Simulation summary

KBiC2O6 (C2/c) / an optimally tuned hybrid with spin-orbit coupling / theoretical VBM–CBM gap 6.14 eV
Be7SiN6 (P31m), NM calculation / r2SCAN / theoretical VBM–CBM gap 4.25 eV
orthorhombic copper zinc silicon sulfide / HSE06 / theoretical VBM–CBM gap 2.64 eV [measured: band gap 3.25 eV (orthorhombic, wurtzite-derived)]
M-yttrium niobate / HSE06 / theoretical VBM–CBM gap 5.24 eV [measured: band gap 4.1 eV (powder, absorption edge and luminescence excitation)]
CaMgZr2N4 (R3m) / HSE06 / theoretical VBM–CBM gap 1.70 eV
Cs2MgSiO4 (I-4) / DD-r2SCANH with spin-orbit coupling / theoretical VBM–CBM gap 7.97 eV
GeCN2 (P2/c) / HSE06 / theoretical VBM–CBM gap 2.61 eV
GaBiO3 (Cmcm) / HSE06 / theoretical VBM–CBM gap 3.21 eV
thallium pyrovanadate (P-3m1) / an optimally tuned hybrid with spin-orbit coupling / theoretical VBM–CBM gap 3.35 eV
GeICl (Pnma) / HSE06 / theoretical VBM–CBM gap 3.23 eV
ordered CsBr1.5Cl1.5 (P21/m) / an optimally tuned hybrid with spin-orbit coupling / theoretical VBM–CBM gap 5.16 eV
CuLuSi (P63/mmc) / r2SCAN / theoretical VBM–CBM gap 0.00 eV
D022 tantalum trialuminide (I4/mmm) / r2SCAN / theoretical VBM–CBM gap 0.00 eV [measured: band gap 0 eV (metallic, no gap)]
MgTi3N4 (Pm-3m) / r2SCAN / theoretical VBM–CBM gap 0.00 eV
LiGa3Sb2Se2 (P-4m2) / HSE06 / theoretical VBM–CBM gap 0.71 eV
Hg3SiS2F6 (P-3m1) / HSE06 / theoretical VBM–CBM gap 4.47 eV
AgMgInBr6 (P312) / optB86b-vdW / theoretical VBM–CBM gap 1.47 eV
cubic perovskite cesium zinc trifluoride / HSE06 / theoretical VBM–CBM gap 6.25 eV
AcBO3 (R3m) / r2SCAN+rVV10 / theoretical VBM–CBM gap 4.81 eV
PbCsClF2 (Cm) / HSE06 / theoretical VBM–CBM gap 4.40 eV
lutetium monotelluride (P63/mmc) / r2SCAN / theoretical VBM–CBM gap 0.00 eV
YCuOSe (P4/nmm) / LDA / theoretical VBM–CBM gap 1.42 eV [measured: band gap 2.58 eV (tetragonal layered LaCuOS-type, powder, diffuse reflectance)]
NbSe2S2 (P-1) / G0W0 with spin-orbit coupling / theoretical VBM–CBM gap 1.11 eV
GaAg2Se2I (Cc) / DD-r2SCANH with spin-orbit coupling / theoretical VBM–CBM gap 1.90 eV
La6LuIn (Fm-3m) / r2SCAN / theoretical VBM–CBM gap 0.00 eV
potassium tetratungstate (C2) / HSE06 / theoretical VBM–CBM gap 3.40 eV
double perovskite strontium yttrium tantalate / HSE06 / theoretical VBM–CBM gap 5.50 eV [measured: optical gap 4.7 eV (at room temperature, from the onset of optical absorption)]
Rh3Mg2Si (R-3m) / r2SCAN / theoretical VBM–CBM gap 0.00 eV
SnSbTe2Cl (R3m) / HSE06 / theoretical VBM–CBM gap 1.22 eV
cesium hexafluorotantalate (R-3) / r2SCAN+rVV10 / theoretical VBM–CBM gap 7.12 eV
Sn5Ca2Sb (P4/mmm) / PBEsol / theoretical VBM–CBM gap 0.00 eV
potassium aurate (Cmcm) / HSE06 / theoretical VBM–CBM gap 3.23 eV